First-principles data

| crystal | space group | functional | remark | result | experimental value |
|---|---|---|---|---|---|
| ZrI₃ | Pmmn | r2SCAN+rVV10 | - | volume 38.4 Å³ per atom | ZrI3 (P63/mcm): volume 37.78 Å³/atom (diffraction) |
| RhUTe | I4/mmm | DFT (PBE) | - | net magnetic moment μ 0.53 Bohr magnetons per atom | - |
| Rb₂PdF₆ | P6₃mc | r2SCAN meta-GGA | - | calculated band gap 2.87 eV | - |
| TiNF | Pmmn | r2SCAN+rVV10 | - | volumetric mass density 3.94 g/cm³; crystal binding energy relative to isolated atoms 6.05 eV per atom | - |
| RhSbO₄ | I4₁md | r2SCANh | - | calculated band gap 1.81 eV | - |
| NbSCl₃ | C2/c | r2SCAN+rVV10 | - | E_form -1.43 eV per atom | - |
| RuBe₂ | P6̄2m | DFT (PBE) | - | volumetric mass density 6.85 g/cm³; crystal binding energy relative to isolated atoms 5.13 eV per atom; total density of states (TDOS) at E_F 0.12 per eV per atom | - |
| Si₃B₁₈As₈S | P321 | r2SCAN+rVV10 | - | volumetric mass density 3.67 g/cm³; decomposition energy (negative if stable) 65 meV per atom; crystal binding energy relative to isolated atoms 5.33 eV per atom | - |
| Li9Si2B2 | P-3m1 | DFT (PBE) | - | volume 13.4 Å³ per atom | - |
| SrCo₂H₆ | P6₃/mcm | r2SCAN meta-GGA | the magnetic order is undecided | largest atomic magnetic moment 0.92 Bohr magnetons; saturation magnetic polarisation J_s 0.28 T; spin polarization ratio at the Fermi energy (absolute value) 52 %; E(lowest non-FM order) − E(FM) 0.0 meV per magnetic atom | - |
| Ba(OCN)I | Pnma | HSE06 hybrid DFT | - | calculated band gap 5.66 eV | - |
| Mg₂Sn | I4/mmm | DFT (PBE) | - | E_form -0.06 eV per atom | Mg2Sn (Fm-3m): formation enthalpy -76.57 kJ/mol |
| MgMnS₃ | Fddd | r2SCAN+rVV10 | - | E_form -1.01 eV per atom | - |
| NaHPO₃F | Cc | r2SCAN+rVV10 | - | E_form -2.24 eV per atom | - |
| Mn6Fe3Se10 | C222 | r2SCAN meta-GGA | the magnetic order is undecided | largest atomic magnetic moment 4.24 Bohr magnetons; saturation magnetic polarisation J_s 0.15 T; E(lowest non-FM order) − E(FM) -207 meV per magnetic atom | - |
| 2H-AuAlO₂ | - | HSE06 hybrid DFT | - | calculated smallest direct band-gap energy E_g,dir 2.63 eV | - |